HSE run on wurtzite InSb, [0001]–[1-100] shear strain: +3% (remark: doubtful: the gap is so narrow that the bands may be crossed or inverted) finished: calculated band-gap energy = 0.1 eV [expt.: unstrained InSb (sphalerite, F-43m): band gap 0.17 eV (300 K, direct)]
GGA-PBEsol run on monoclinic Lu4N2S2Se (C2/m, #12) finished: calculated band-gap energy = 1.2 eV
HISS run on Mo4SiCN2 (Pmm2) finished: DOS within ~0.2 eV of E_F = 0.290 states/eV per atom
r²SCAN run on monoclinic Cl2H4MgO2 (C2/m, #12) finished: average volume per atom = 13 Å³ per atom [expt.: volume 12.65 Å³/atom (298 K, diffraction)]
GGA-PBEsol run on InGa3NSb3 (Cm) (remark: without LO-TO splitting) finished: maximum zone-center phonon frequency (no LO-TO splitting) = 610 cm^-1
r²SCAN run on CsRbCaCl4 (I4mm), -2.4% biaxial strain in the (001) plane finished: energy relative to the unstrained structure = 6.451 meV atom⁻¹, mean biaxial stress (tension positive) = -1.320 GPa
r²SCAN run on gupeiite (Fe3Si) finished: lowest optical phonon frequency at Γ (imaginary shown as negative) = 238.3 cm^-1
HSE run on AgHg2AlTe4 (I-42m), at 6 GPa finished: calculated E_g^dir = 1.293 eV
r²SCAN run on rhombohedral SSe3TeZn5 (R3m, #160) finished: lowest optical phonon frequency at Γ (imaginary shown as negative) = 35.19 cm^-1, average κ_L at 300 K = 10.35 W/(m·K), phonon thermal conductivity perpendicular to the c-axis at 300 K = 11.53 W/(m·K), mean κ_lat of the monoisotopic crystal at T = 300 K = 10.79 W/(m·K)
GW (G0W0 from PBEsol) run on tetragonal CsKLi4Rb2Te4 (I4mm, #107) finished: calculated E_g^dir = 3.579 eV
r²SCAN run on trigonal Ga3PSb2 (P3m1, #156), [0001]–[11-20] shear strain: +1.5% (remark: without LO-TO splitting) finished: maximum zone-center phonon frequency (no LO-TO splitting) = 345 cm^-1
PBEsol on HSE06 bands+SOC run on trigonal AgScSe2 (P3m1, #156) finished: directionally averaged electron mobility at 300 K = 21.06 cm²/(V s), electron mobility perpendicular to the c axis at 300 K = 21.46 cm²/(V s), c-axis component of the electron mobility tensor at 300 K = 20.26 cm²/(V s), hole mobility μ_h at 300 K (averaged over directions) = 105.4 cm²/(V s), basal-plane hole mobility at 300 K = 121.2 cm²/(V s), out-of-plane (c-axis) hole mobility at 300 K = 73.67 cm²/(V s)
AM05 run on tetragonal AgPt2Ta (I4/mmm, #139) finished: heat of formation = -0.4 eV/atom
GGA-PBEsol run on AlB2-type B2Zr finished: c-axis resistivity scaling figure of merit (ρ_0λ) = 24.01 10⁻¹⁶ Ω m²
HSE06+D3(BJ) run on trigonal Hf2SeTe5Zr (P3m1, #156), 8 GPa finished: DOS within ~0.2 eV of E_F = 0.230 states/eV per atom
r²SCAN run on monoclinic B2BaCdO6Sr (Cm, #8) finished: calculated band-gap energy = 3.9 eV